{"compound": "L12 Fe₃Pt", "system": "-3% biaxial strain in the (111) plane", "method": "GGA-PBEsol", "volume [Å³/atom]": 12, "experimental value": "unstrained Fe3Pt (Pm-3m): volume = 14.49 Å³/atom (diffraction)"}
{"compound": "barium platinum oxide Ba₃PtO₄", "space_group": "I4/mmm, tetragonal", "method": "MACE-MPA-0 (machine-learned potential)", "lowest optical phonon at the zone centre (negative if imaginary) [cm⁻¹]": -55.75}
{"compound": "intermetallic Y₂PtAg", "space_group": "P4/mmm, tetragonal", "method": "SCAN", "formation energy [eV/atom]": -1.0}
{"compound": "AgBS₂", "space_group": "I-42d, tetragonal", "system": "-1% biaxial strain in the (001) plane", "method": "M06-HF", "calculated smallest direct gap [eV]": 7.883}
{"compound": "3R-NbS₂", "system": "+3% shear strain between [11-20] and [0001]", "method": "rVV10", "remark": "without LO-TO splitting", "highest zone-center phonon [cm-1]": 370, "experimental value": "unstrained NbS2 (3-layer polytype, R3m): highest zone-centre phonon = 450 cm⁻¹ (Raman spectroscopy)"}
{"compound": "CuMgAs", "space_group": "P63mc", "method": "HSE", "lowest optical phonon at the zone centre (negative if imaginary) [cm⁻¹]": 37.59}
{"compound": "intermetallic Ta₄Au", "space_group": "Fmmm, orthorhombic", "system": "-2% biaxial strain in the (010) plane", "method": "HSE", "calculated band gap [eV]": 0.0}
{"compound": "Ba2Ca2SiGeO8", "space_group": "Pm", "method": "r²SCAN", "electron effective mass [m_e]": 0.51}
{"compound": "cadmium magnesium sulfide CdMg₆S₇", "space_group": "R3m, rhombohedral", "method": "HSE", "calculated band gap [eV]": 3.4}
{"compound": "NaCl-type HfC", "system": "+1.5% uniaxial strain along [110], other dimensions held", "method": "GGA-PBEsol", "density of states within about 0.2 eV of the Fermi level [states/eV per atom]": 0.145, "Drude plasma energy (mean over directions) [eV]": 3.545, "resistivity times mean free path, ρλ (mean over directions) [10⁻¹⁶ Ω m²]": 26.90, "energy relative to the unstrained cell [meV/atom]": 4.082, "uniaxial stress, positive in tension [GPa]": 7.122}
{"compound": "ZrPdCuSn", "space_group": "F-43m", "method": "PET-MAD-S 1.6 (machine-learned potential)", "formation energy [eV/atom]": -0.5}
{"compound": "Ga2Al5P4Sb3", "space_group": "R3m", "system": "+1.5% biaxial strain in the (11-20) plane", "method": "r2SCAN+rVV10", "volume [Å³/atom]": 24}
{"compound": "NaCl-type GaP", "method": "TASK", "density of states within about 0.2 eV of the Fermi level [states/eV per atom]": 0.475, "mean Fermi velocity [10⁵ m/s]": 7.981}
{"compound": "ZnGa₂SiAs₂P₂", "space_group": "Fmm2, orthorhombic", "method": "LDA", "volume [Å³/atom]": 20}
{"compound": "intermetallic TaPd₂", "space_group": "Immm, orthorhombic", "method": "HSE", "remark": "without LO-TO splitting", "highest zone-center phonon [cm-1]": 209}
{"compound": "AlInGaBAs₄", "space_group": "Pm, monoclinic", "system": "at 3 GPa", "method": "HSE", "remark": "without LO-TO splitting", "highest zone-center phonon [cm-1]": 606}
{"compound": "orthorhombic CuGeO₃", "system": "-1.5% uniaxial strain along [010]", "method": "HSE06+D3(BJ)", "remark": "not the ground state", "volume [Å³/atom]": 12, "experimental value": "unstrained CuGeO3 (Pmma): volume = 11.98 Å³/atom (diffraction)"}
{"compound": "B₄P₂AsSb", "space_group": "R3m, rhombohedral", "system": "at 3 GPa", "method": "HSE", "calculated smallest direct gap [eV]": 2.451}
{"compound": "CdSiN₂", "space_group": "I-42d, tetragonal", "system": "at 5 GPa", "method": "GGA-PBEsol", "volume [Å³/atom]": 11}
{"compound": "CaAu3Si", "space_group": "I4mm", "method": "GGA-PBEsol", "volume [Å³/atom]": 20}
{"compound": "Au₂HgSnS₃Te", "space_group": "Cm, monoclinic", "method": "r²SCAN", "remark": "without LO-TO splitting", "highest zone-center phonon [cm-1]": 344}
{"compound": "monoclinic AlNbO₄", "space_group": "C2/m, monoclinic", "system": "-2% biaxial strain in the (001) plane", "method": "HSE", "calculated band gap [eV]": 5.2}
{"compound": "Zn4SnGeO8", "space_group": "C2/m", "method": "MACE-MPA-0 (machine-learned potential)", "volume [Å³/atom]": 12}
{"compound": "intermetallic Ti₆Li₂ZnSn₃", "space_group": "C2/m, monoclinic", "method": "r²SCAN", "volume [Å³/atom]": 17}